Simulation summary

* C12H12N2Te2 [P-1], at 2 GPa: r2SCAN+D3(BJ)-ATM+SOC atomic volume 10.1 Å^3/atom [measured: C12H12N2Te2 (P-1) at ambient pressure: volume 11.63 Å³/atom (93 K, diffraction)]
* CGe5Si4 [No. 44]: r²SCAN atomic volume 19.0 Å^3/atom
* C2SiTa [No. 156]: PET-MAD-S 1.6 (machine-learned potential) atomic volume 12.3 Å^3/atom
* CHfN2Ta3 [No. 44]: GGA-PBEsol atomic volume 12.1 Å^3/atom
* B11 AuTi, (001) biaxial strain, ε = +2%: PET-OMat-S (machine-learned potential) atomic volume 17.5 Å^3/atom [measured: unstrained AuTi (Pm-3m): volume 17.23 Å³/atom (diffraction)]
* Ta7Fe6 [R-3m]: r²SCAN atomic volume 14.8 Å^3/atom
* CH4N2Se [No. 18], at a pressure of 1 GPa: rVV10 atomic volume 10.9 Å^3/atom
* ordered Sn0.5Ge0.5InP2 [No. 42], (001) biaxial strain, ε = +3%: GGA-PBEsol atomic volume 23.4 Å^3/atom
* sulphur (S) [No. 166]: rVV10 atomic volume 23.0 Å^3/atom [measured: S (Fddd): volume 25.52 Å³/atom (diffraction)]
* Cs2PdHgBr6 [I4/mmm]: PET-MAD-S 1.6 (machine-learned potential) atomic volume 34.6 Å^3/atom
* AlLu2NbO7 [No. 8]: LAK atomic volume 14.5 Å^3/atom
* In4Y [No. 11]: GGA-PBEsol atomic volume 24.2 Å^3/atom
* C3ClN [No. 11], at a pressure of 3 GPa: HSE06+D3 atomic volume 15.2 Å^3/atom
* Pt3W [No. 123]: BEEF-vdW atomic volume 15.8 Å^3/atom
* Pb2Rh [No. 225]: GGA-PBEsol atomic volume 23.7 Å^3/atom [measured: Pb2Rh (I4/mcm): volume 21.64 Å³/atom (diffraction)]
* CdPb3SSe3 [No. 38], ordered Pm structure: r²SCAN atomic volume 27.4 Å^3/atom
* Cd2In3MnS8 [No. 166]: LDA (remark: doubtful) atomic volume 21.0 Å^3/atom
* chromium dibromide (CrBr2) [No. 12]: r2SCAN+rVV10 atomic volume 26.5 Å^3/atom
* CaGeZn [No. 194]: SevenNet-l3i5 (machine-learned potential) atomic volume 22.2 Å^3/atom
* Au5Hg2Mg [No. 139]: GGA-PBEsol atomic volume 17.9 Å^3/atom
* ordered ZrTa0.5Nb0.5Ge [No. 71], (001) biaxial strain, ε = -1.2%: PET-OMAD-S (machine-learned potential) atomic volume 17.9 Å^3/atom
* Y4Rh3Pt [P4/mmm], +1% biaxial strain in the (110) plane: PET-MAD-S 1.6 (machine-learned potential) atomic volume 20.4 Å^3/atom
* LiCu3 [Pm-3m]: r²SCAN atomic volume 11.7 Å^3/atom
* AgB2CuSe4 [No. 82]: PET-MAD-S 1.6 (machine-learned potential) atomic volume 18.0 Å^3/atom